Within DFT-HSE06, the ilmenite zinc metastannate (10$\bar{1}$1) surface (8.7-Å-thick slab) is found to have a calculated band gap of 2.99 eV. As measured, bulk ZnSnO3 (R-3) has a band gap of 3.7 eV (powder, optical absorption).

Within HISS, zinc metatitanate (space group Cmc2$_{1}$) is found to have a calculated band gap of 4.86 eV. In experiments on ZnTiO3 (R-3), the band gap is 3.1 eV.

Within HSE12s, a (001) film of PdIn (about 10 Å thick, with Cd for the outermost In) is found to have a calculated band gap of 0.00 eV.

Within DFT-PBEsol, the Ga$_{2}$InB$_{2}$P$_{5}$ (11$\bar{2}$0) surface (space group R3m) (5.4-Å-thick slab) (remark: doubtful: the gap is so narrow that the bands may be crossed or inverted) is found to have a calculated band gap of 0.14 eV.

Within DFT-PBEsol, Sr$_{3}$Al$_{3}$Ge$_{2}$NbO$_{14}$ (space group P321) is found to have a calculated band gap of 3.87 eV.

A sheet of LiH2N (space group C2/c) (2 layers) was studied in evGW0@r2SCAN (remark: doubtful), where its calculated band gap equals 6.32 eV.

Within rev-vdW-DF2, chalcopyrite ZnSnAs2 (space group I-42d) is found to have a calculated band gap of 0.00 eV. Experimentally, it has a band gap of 0.75 eV.

Within DFT-HSE06, the V$_{2}$Ti$_{2}$ZrN$_{5}$ (1 1 0) surface (space group I4/mmm) (6.4-Å-thick slab) is found to have a calculated band gap of 0.00 eV.

Within HISS, the InKO$_{2}$ (11$\bar{2}$0) surface (space group P6$_{3}$/mmc) (5.0-Å-thick slab) is found to have a calculated band gap of 3.84 eV.

MoNb$_{3}$Ta$_{2}$ (space group Amm2) was studied in DFT-PBEsol, where its calculated band gap equals 0.00 eV.

the Co$_{5}$FeMn$_{6}$ (0 0 1) surface (space group Immm) (11.9-Å-thick slab) was studied in PBEsol+DMFT, where its calculated band gap equals 0.00 eV.

Within r2SCAN+rVV10, Zn$_{4}$AuAgY$_{6}$ (space group I4/mmm) is found to have a calculated band gap of 0.00 eV.

Within DFT-HSE06, SnGe$_{3}$Te$_{4}$ (space group Amm2) is found to have a calculated band gap of 0.00 eV.

Within GAM, the Zn$_{2}$Ta$_{3}$N (0 0 1) surface (space group P4$_{1}$32) (5.2-Å-thick slab) is found to have a calculated band gap of 0.00 eV.

the CrV$_{3}$ (0 1 0) surface (space group Immm) (4.1-Å-thick slab) was studied in DFT-PBEsol, where its calculated band gap equals 0.00 eV.

the orthorhombic copper germanium selenide (0 1 0) surface (17.5-Å-thick slab) was studied in DFT-r2SCAN, where its calculated band gap equals 0.00 eV. When bulk Cu2GeSe3 (Imm2) is measured, the band gap is 0.78 eV.